At the LDA level, TiNb2C [P63/mmc, #194] shows an average volume per atom of 15 Å³ per atom.
Measurements on TlInS2 (R-3m) find a volume of 23.39 Å³/atom (diffraction). At the PBEsol level, TlInS2-II shows an average volume per atom of 23 Å³ per atom.
Measurements on GaAs (F-43m) at ambient pressure find a volume of 22.59 Å³/atom (diffraction). According to PBEsol, GaAs (at 6 GPa) has an average volume per atom of 21 Å³ per atom.
When unstrained Sr2TiO4 (I4/mmm) is measured, the volume is 13.58 Å³/atom (diffraction). At the PBEsol level, Ruddlesden-Popper Sr2TiO4 [I4/mmm] (-3% biaxial strain in the (001) plane) shows an average volume per atom of 13 Å³ per atom.
Experimentally, Mg2SiO4 (Fd-3m) has a volume of 9.36 Å³/atom (diffraction). At the vdW-DF-C09 level, spinel Mg2SiO4 shows an average volume per atom of 10 Å³ per atom.
As measured, unstrained ZnO (P63mc) has a volume of 11.90 Å³/atom (293 K, diffraction). According to PBE, zinc-blende ZnO (ε_biax = +1.5% in the (001) plane) has an average volume per atom of 12 Å³ per atom.
At the r²SCAN level, gamma TiAl (under uniaxial strain of -2.4% in the [110] direction) shows an average volume per atom of 16 Å³ per atom.
According to r²SCAN, B2 RhAl [Pm-3m] (at 6 GPa) has an average volume per atom of 13 Å³ per atom.
In the lab, ZnTe (F-43m) shows a volume of 28.08 Å³/atom (diffraction). At the PBEsol level, ZnTe [R3m, #160] shows an average volume per atom of 28 Å³ per atom.
According to PBEsol, ordered Cd0.5Zn0.5Se0.5Te0.5 [P3m1, #156] has an average volume per atom of 28 Å³ per atom.
In experiments on CdO (Fm-3m), the volume is 12.94 Å³/atom (diffraction). At the PBEsol level, B1 CdO shows an average volume per atom of 13 Å³ per atom.
When unstrained SrCl2 (Fm-3m) is measured, the volume is 28.23 Å³/atom (diffraction). According to PBE+D3(BJ), fluorite-type SrCl2 (ε_biax = +1% in the (110) plane) has an average volume per atom of 29 Å³ per atom.
In experiments on CdSe (P63mc), the volume is 28.05 Å³/atom (diffraction). According to LDA, wurtzite CdSe [P63mc, #186] has an average volume per atom of 27 Å³ per atom.
According to LDA, Mg4Ni3AgSb4 [P-43m] has an average volume per atom of 18 Å³ per atom.
According to PBE, AlBAs2 [P-4m2] has an average volume per atom of 19 Å³ per atom.
When AgGaTe2 (I-42d) is measured, the volume is 29.51 Å³/atom (diffraction). At the LDA level, AgGaTe2 [I-42d] shows an average volume per atom of 29 Å³ per atom.
Measurements on AuCu (P4/mmm) find a volume of 14.39 Å³/atom (diffraction). According to EAM (force field), L10 AuCu [P4/mmm, #123] has an average volume per atom of 14 Å³ per atom.
According to GFN1-xTB (tight binding), ordered Ge0.5Si0.5C [R3m, #160] (ε_biax = +0.8% in the (0001) plane) has an average volume per atom of 12 Å³ per atom.
According to LDA, YScB4 [Pmmm, #47] has an average volume per atom of 11 Å³ per atom.
At the LDA level, ordered Sc0.5Al0.5N [P4/mmm, #123] shows an average volume per atom of 10 Å³ per atom.
When SrSe (Fm-3m) is measured, the volume is 30.23 Å³/atom (diffraction). According to r²SCAN, rock-salt SrSe [Fm-3m] has an average volume per atom of 31 Å³ per atom.
At the MACE-MPA-0 (machine-learned potential) level, ordered Hf0.25Ti0.75N [Cmmm, #65] shows an average volume per atom of 10 Å³ per atom.
At the PET-OMAD-S (machine-learned potential) level, Ir3Rh [Pm-3m, #221] shows an average volume per atom of 14 Å³ per atom.
In the lab, unstrained SnO2 (P42/mnm) shows a volume of 11.92 Å³/atom (diffraction). At the PET-MAD-S 1.6 (machine-learned potential) level, rutile SnO2 [P42/mnm, #136] (ε_biax = +1.5% in the (001) plane) shows an average volume per atom of 12 Å³ per atom.
At the PBEsol level, CSiGe2 [P-4m2, #115] shows an average volume per atom of 16 Å³ per atom.
According to r²SCAN, ordered In0.5Al0.5N [R3m, #160] (ε_biax = -0.8% in the (0001) plane) has an average volume per atom of 13 Å³ per atom.
Measurements on unstrained HAlO2 (Pmn21) find a volume of 7.05 Å³/atom (diffraction). At the r2SCAN+rVV10 level, HAlO2 [Pmn21, #31] (ε_biax = +3% in the (001) plane) shows an average volume per atom of 7 Å³ per atom.
At the PBEsol level, HgZn2S3 [P3m1] shows an average volume per atom of 21 Å³ per atom.
In the lab, unstrained BP (F-43m) shows a volume of 11.77 Å³/atom (diffraction). At the GFN1-xTB (tight binding) level, zinc-blende BP [F-43m] (+2.4% uniaxial strain along [001]) shows an average volume per atom of 12 Å³ per atom.
At the SevenNet-0 (machine-learned potential) level, HfZrCN [P4/mmm, #123] shows an average volume per atom of 12 Å³ per atom.
At the PET-OMat-S (machine-learned potential) level, Ta2GaC MAX phase [P63/mmc] shows an average volume per atom of 14 Å³ per atom.
As measured, MoP (P-6m2) at ambient pressure has a volume of 14.35 Å³/atom (diffraction). At the PBEsol level, hexagonal MoP (at 4 GPa) shows an average volume per atom of 14 Å³ per atom.